Ru$_2$N (P4$_2$/mnm, #136) was studied in DFT-PBEsol, where its formation energy equals 0.31 eV atom⁻¹.

Within DFT-PBE, Ru$_2$GeSi (P2$_1$, #4) (-0.75% uniaxial strain along [010]) is found to have a strain energy of 0.411 meV per atom and a uniaxial tensile stress (negative in compression) of -1.226 GPa.

Within PET-OMat-S (machine-learned potential), PbSnSSe (R3m, #160) (remark: without LO-TO splitting) is found to have an ω$_{max}$(Γ) of 179 1/cm.

InGa$_2$P$_3$ (P3m1, #156) (-3% uniaxial strain along [0001]) was studied in GFN1-xTB (tight binding), where its mean atomic volume equals 23.1 Å3/atom.

Within GLLB-SC, GeSi$_7$ (Amm2, #38) is found to have a theoretical smallest direct gap of 1.023 eV.

Within DFT-r2SCAN, MgCd$_2$ZnTe$_4$ (Pm, #6) (at 1.5 GPa) is found to have a mean atomic volume of 32.1 Å3/atom.

Within DFT-PBEsol, CeRhZn$_2$In$_3$ (P$\bar{4}$m2, #115) is found to have a density of 8.150 g/cm3, a mean nearest-neighbour (NN) spacing of 2.786 Å, a lattice parameter a of 4.523 Å, a length of lattice vector c of 7.152 Å and an average distance from the Zn site to its 11 nearest neighbors of 3.038 Å.

NaAg$_4$Br$_5$ (C2/m, #12) (+2.4% biaxial strain in the (001) plane) was studied in DFT-PBE, where its CBM effective mass equals 0.22 m_0.

Experiment gives Li2MnO2 (P-3m1) a volume of 9.38 Å³/atom (diffraction). Within DFT-r2SCAN, Li$_2$MnO$_2$ (Immm, #71) (remark: not the ground state; doubtful: the run may have ended in a false, metastable or unconverged electronic or spin state) is found to have a mean atomic volume of 9.8 Å3/atom.

Ge$_3$SSe$_2$ (I4/mmm, #139) was studied in PET-OMat-S (machine-learned potential) (remark: without LO-TO splitting), where its ω$_{max}$(Γ) equals 165 1/cm.

cubic Laves phase LuAl$_2$ (Fd$\bar{3}$m, #227) was studied in PET-MAD-S 1.6 (machine-learned potential), where its mean atomic volume equals 19.2 Å3/atom.

PdCo$_2$RuGe$_2$ (P$\bar{6}$m2, #187) (at 20 GPa) was studied in DFT-PBE, where its mean atomic volume equals 12.3 Å3/atom.

Ge$_5$SiN$_8$ (F$\bar{4}$3m, #216) (-2% biaxial strain in the (001) plane) was studied in DFT-PBE, where its ⟨σ$_∥$⟩ (tension positive) equals -8.961 GPa.

A two-dimensional structure of SnSTe was studied in DFT-HSE06, where its theoretical bandgap energy equals 0.00 eV.

Within MACE-MPA-0 (machine-learned potential), Au$_4$VO$_4$ (I$\bar{4}$2m, #121) (+2% uniaxial strain along [001]) is found to have a mean atomic volume of 16.1 Å3/atom.

When Ag2Te (monoclinic beta phase, P21/c) is measured, a = 8.162, b = 4.467, c = 8.973 Å (P21/c setting, on the paper's own axes). When unstrained Ag2Te (hessite, P21/c) is measured, the density is 8.4 g/cm³ (calculated from X-ray cell). Within DFT-r2SCAN, beta-silver(I) telluride (P2$_1$/c, #14) (-0.8% biaxial strain in the (010) plane) is found to have a lattice parameter a of 7.931 Å, a unit-cell parameter b of 4.541 Å, a length of lattice vector c of 8.980 Å, a density of 8.303 g/cm3, a mean nearest-neighbour (NN) spacing of 2.846 Å and a shortest Te nearest-neighbour distance of 2.849 Å.

Within DFT-PBE, MgZnO2 (P3m1) (+1.5% biaxial strain in the (11-20) plane, other dimensions held) is found to have a mean nearest-neighbour (NN) spacing of 2.015 Å, a shortest O nearest-neighbour distance of 2.004 Å and a longest O bond length in the first coordination shell of 2.030 Å.

Within DFT (LDA), Ta$_3$VO$_{10}$ (Pm, #6) is found to have a density of 5.645 g/cm3, a mean nearest-neighbour (NN) spacing of 1.806 Å, a lattice parameter a of 5.521 Å, a unit-cell parameter b of 3.459 Å, a length of lattice vector c of 11.61 Å and a cell angle beta (conventional cell) of 91.23 deg.

Ti2P4Se (P-6m2) was studied in DFT-PBE, where its average DOS within approximately ±0.2 eV of the Fermi level equals 0.595 states/eV per atom.

Mo$_3$Mn$_3$IrAu (Pm, #6) was studied in PET-OMat-S (machine-learned potential), where its formation energy equals 0.02 eV atom⁻¹.

La2YAlO6 (P4/mmm) was studied in DFT-PBEsol, where its mean atomic volume equals 13.2 Å3/atom.

Within DFT-PBEsol, Ti3C2Ge (P63/mmc) (+1.5% biaxial strain in the (0001) plane, other dimensions held) is found to have a lowest zone-center optical phonon frequency (negative if imaginary) of 82.05 1/cm.

Within DFT-PBEsol, Al2 Ga1 In1 P4 (Pmm2, orthorhombic) is found to have a mean atomic volume of 21.5 Å3/atom.

MoRu2Al (Fm-3m) was studied in revPBE, where its mean atomic volume equals 14.5 Å3/atom.